Computed values

According to HSE06@PBE, ordered Zn0.5Cd0.5CO3 [R-3, #148] has a calculated minimum direct band gap of 6.088 eV.
At the WC level, cubic CsPbBr3 [Pm-3m] shows a calculated minimum direct band gap of 1.407 eV.
According to DFT (PBE), ZrTa3Si2 [Pmc2_1, #26] ((001)-plane biaxial strain: +1.5%) has a lattice parameter a of 5.226 Å, a unit-cell edge length b of 6.377 Å, a cell parameter along the c axis of 6.212 Å, a crystal density of 11.07 g/cm^3, a ⟨dNN⟩ of 2.642 Å and a minimum first-shell distance around Zr of 2.736 Å.
According to SevenNet-0 (machine-learned potential), ordered Si0.5Sn0.5 [Pmma, #51] has a V/N of 22.0 Å^3/atom.
At the DFT (r2SCAN) level, ordered W0.5Mo0.5S2 [P-6m2, #187] shows a calculated band gap of 0.92 eV. Experiment gives W0.5Mo0.5S2 (alloy, P63/mmc) a band gap of 1.4 eV (photoluminescence at ambient conditions).
At the SevenNet-0 (machine-learned potential) level, Fe2GaSb [P21] (-2.4% biaxial strain in the (001) plane, other dimensions held) shows an E_strain of 15.33 meV/atom and an average in-plane stress (tensile positive) of -7.717 GPa.
According to DFT (PBEsol), Ba2SrTi3O9 [Amm2, #38] has a calculated band gap of 2.04 eV.
At the DFT (r2SCAN) level, L11 NiCu shows a V/N of 10.8 Å^3/atom.
At the DFT (PBE) level, NaY2ScS4 [C2/m, #12] (-3% uniaxial deformation along [010]) shows an E_strain of 6.329 meV/atom and a uniaxial stress σ (positive in tension) of -3.264 GPa.
At the RPBE level, InAlAsBi [Pmm2] (+2.4% shear strain between [010] and [001]) shows an E_strain of 1.625 meV/atom and a σ_shear of 0.668 GPa.
According to rev-vdW-DF2, graphite (C) [P6_3/mmc, #194] ((0001)-plane biaxial strain: -1%) has a strain component in the direction normal to (0001) of -0.219 %.
According to DFT (PBE), LiAgCl2 [Pmn2_1, #31] has an effective mass of electrons of 0.44 mₑ.
According to DFT-LDA, YIn3O6 [R3, #146] has a formation enthalpy of -2.42 eV atom⁻¹.
At the r²SCAN+rVV10 level, ordered LiCl0.8Br0.2 [I4/mmm, #139] shows an effective mass of electrons of 0.45 mₑ.
At the MACE-MPA-0 (machine-learned potential) level, RhCuAl [Pmmm] (remark: without LO-TO splitting) shows a maximum zone-center phonon frequency (no LO-TO splitting) of 339 cm^-1.
According to DFT-LDA, cubic perovskite BaTiO3 has a calculated minimum direct band gap of 1.848 eV. Measurements on it find a band gap of 3.41 eV (thermal gap from high-temperature equilibrium conductivity (above 600 C), conductivity minimum vs PO2).
According to PET-OMat-S (machine-learned potential), tetragonal SiS2 [I-42d, #122] ((001)-plane biaxial strain: -1.5%) (remark: without LO-TO splitting) has a maximum zone-center phonon frequency (no LO-TO splitting) of 528 cm^-1. Measurements on unstrained SiS2 (bulk chain structure of edge-sharing tetrahedra, Ibam) find a highest zone-centre phonon of 630 cm⁻¹ (Raman).
At the DFT (PBE) level, Sr2ScS3F [I4mm, #107] (external pressure of 4.5 GPa) (remark: doubtful) shows an effective mass of electrons of 0.35 mₑ.
At the rSCAN level, Li2TaPO6 [R-3] shows an effective mass of electrons of 1.23 mₑ.
At the DFT (PBEsol) level, Mg2CrMoO8 [Amm2, #38] (-0.75% uniaxial deformation along [100]) shows a longest O–neighbour distance in the first coordination sphere of 1.793 Å and an average transverse strain of 0.133 %.
At the hybrid DFT (HSE06) level, ordered In0.25Al0.75P0.5As0.5 [Pm, #6] ((001)-plane biaxial strain: +1.6%) shows a calculated minimum direct band gap of 1.859 eV.
According to DFT (PBE), MnFeTi4O8 [F-43m, #216] has a magnetization M of 0.42 μ_B/atom.
At the HSE06@PBE level, ordered In0.4Al0.6As [C2, #5] (+2% (001) biaxial strain, out-of-plane dimension fixed) shows a calculated band gap of 1.12 eV.
At the DFT-LDA level, SiTe2 [P-3m1] (on the lattice of VTe2) shows a DOS at EF of 0.451 states/eV per atom and a mean carrier speed at the Fermi energy of 7.770 10⁵ m/s.